Calculated properties

hexagonal Sr3SiO (space group P63cm) was studied in HSE06, where its energy of formation equals -1.3 eV per atom.
Within r2SCAN, monoclinic lithium tin bromide Li2Sn3Br8 (111) (space group C2/m) is found to have a surface energy of 0.1 J/m².
Within r2SCAN+D4, trigonal rhodium titanium telluride Rh2TiTe6 (space group P-3m1) is found to have an energy of formation of -0.6 eV per atom.
rhombohedral rubidium hafnium nitride RbHf3N4 (space group R3m) was studied in PBEsol, where its net moment equals 0.0 μB per atom.
An interstitial H atom in cubic intermetallic IrCuBe4 (space group F-43m) was studied in r2SCAN, where its binding energy of one added H atom equals -0.76 eV, its volume that one added H atom takes up equals 3.2 Å³ and its change of the cell's net moment with one H atom added equals 0.00 μB.
Within r2SCAN, hexagonal yttrium germanide Y6Ge17 (space group P-62m) is found to have an energy of formation of -0.4 eV per atom.
cubic intermetallic LiCu3 (space group Pm-3m) was studied in r2SCAN, where its density equals 7.11 g/cm³, its energy above competing phases equals 27 meV/atom, its cohesive energy equals 3.32 eV/atom and its states at Fermi level equals 0.30 per eV per atom.
Within r2SCAN, tetragonal intermetallic TiPd3 (space group I4/mmm) is found to have a shear modulus of 73 GPa and a Young's modulus of 194 GPa.
Within HSE06, rhombohedral CaLaBiHfO6 (space group R3) is found to have a calculated least direct gap of 4.37 eV and a calculated band gap with spin-orbit coupling of 3.81 eV.
Co2TiO3(TeO3) (space group P-3) was studied in r2SCAN+U+rVV10, where its bulk modulus equals 61 GPa.
Within r2SCAN, tetragonal tungsten silicide W2Si (space group P4/mmm) is found to have a net moment of 0.0 μB per atom.
Within r2SCAN, rhombohedral calcium bismuth tantalum oxide Ca2BiTaO6 (space group R3) is found to have a bulk modulus of 94 GPa.
Within HSE06, monoclinic Cs2Na2SnSi11As8P4 (space group Pm) is found to have a calculated band gap of 2.1 eV.
Within r2SCAN+rVV10, Reuss's bound at 300 K, monoclinic CsCuTeS7 (space group P21) is found to have a Reuss bulk modulus at 300 K by r2SCAN of 8.4 GPa.
Within HSE06, Cs2GeO3 (space group Cmcm) is found to have an energy of formation of -1.7 eV per atom.
triclinic cesium barium hafnium nitride CsBaHf6N9 (space group P1) was studied in r2SCAN, where its volume equals 15 Å³ per atom.
Ba4Ni4SiO3(PO4)(P2O7)3 (space group P1) was studied in r2SCAN+U (remark: the magnetic order is undecided), where its net moment equals 0.1 μB per atom.
Within r2SCAN, cubic molybdenum platinum nitride Mo3PtN (111) (space group Pm-3m) is found to have a surface energy of 2.4 J/m².
Within r2SCAN, orthorhombic iron cobalt silicide Fe2Co5Si (space group Pbam) is found to have an energy of formation of -0.2 eV per atom.
Within r2SCAN+rVV10, orthorhombic Ba5Ge5N2 (space group Imm2) is found to have a density of 5.72 g/cm³, an energy above competing phases of 146 meV/atom, a cohesive energy of 4.03 eV/atom and a states at Fermi level of 0.20 per eV per atom.
Within r2SCAN+rVV10, tetragonal Sr3GeO5 (space group P4/ncc) is found to have a density of 5.09 g/cm³ and a cohesive energy of 5.54 eV/atom.
Within r2SCAN+U, PuGeO4 (space group I41/a) is found to have an energy of formation of -2.7 eV per atom.
Within r2SCAN, a (011) slab of kyanite (Al2SiO5) is found to have a surface energy of 1.5 J/m².
paraelectric barium aluminate was studied in r2SCAN, where its calculated band gap equals 4.5 eV. In the lab, BaAl2O4 (P63) shows a band gap of 5.8 eV (approximate).
A Si-on-P substitution in tetragonal indium aluminum phosphide InAlP2 (space group I-42d) was studied in the study of a defect (r2SCAN+rVV10, against HSE06's band edges), where its defect's formation energy in mid-gap, under the growth that favours it equals 1.36 eV.
Within evGW0, trigonal calcium zinc phosphide CaZn2P2 (space group P-3m1) is found to have a calculated band gap of 1.9 eV.
hexagonal Ta3B2C2 (space group P-6m2) (rich: C) was studied in PBEsol, where its surface energy of the lowest termination of the easiest face at the C-rich limit equals 3.08 J/m².
tetragonal ScHf2CN2 (space group P4/nmm) was studied in r2SCAN, where its volume equals 12 Å³ per atom.
hexagonal rhenium boride Re5B6 (space group P63/mmc) was studied in r2SCAN, where its volume equals 10 Å³ per atom.
Within r2SCANh, cubic iron nickel antimonide FeNiSb6 (space group Pn-3) is found to have a calculated band gap of 0.2 eV. Experimentally, FeNiSb6 (alloy, Im-3) has a band gap of 0.16 eV (approximate).
monoclinic indium titanium sulfide InTi3S6 (space group C2/m) was studied in r2SCAN+rVV10, where its bulk modulus equals 35 GPa.
Within r2SCAN, Ga8SbAs7 (space group R3m) is found to have a net moment of 0.0 μB per atom.